cubic sodium lanthanum titanate (space group No. 225) | DFT (r2SCAN) | mean atomic volume: 11.6 Å³ per atom
PtCoSi (space group F-43m) | MACE-MPA-0 (machine-learned potential) | mean atomic volume: 14.8 Å³ per atom
rhombohedral Al₄C₂Ge (space group No. 160) | PET-MAD-S 1.6 (machine-learned potential) | mean atomic volume: 14.0 Å³ per atom
tetragonal Sr₂NbTiO₆ (space group No. 123) | MACE-MPA-0 (machine-learned potential) | mean atomic volume: 13.0 Å³ per atom
triclinic ordered Sn₀.₅Ge₀.₅Se₀.₅S₁.₅ (space group No. 1) | DFT (PBEsol) | mean atomic volume: 26.3 Å³ per atom
tetragonal zinc orthosilicate (space group No. 122), +2.4% axial strain in the [001] direction | rigid-ion Morse (force field) | mean atomic volume: 11.3 Å³ per atom; vs measured: unstrained Zn2SiO4 (R-3): volume = 12.42 Å³/atom (diffraction)
cubic iron monoarsenide (space group No. 216) | DFT (PBE) | mean atomic volume: 18.3 Å³ per atom; vs measured: FeAs (Pnma): volume = 13.82 Å³/atom (diffraction)
HfZr2CN2 (space group P3m1) | DFT (PBE) | mean atomic volume: 12.3 Å³ per atom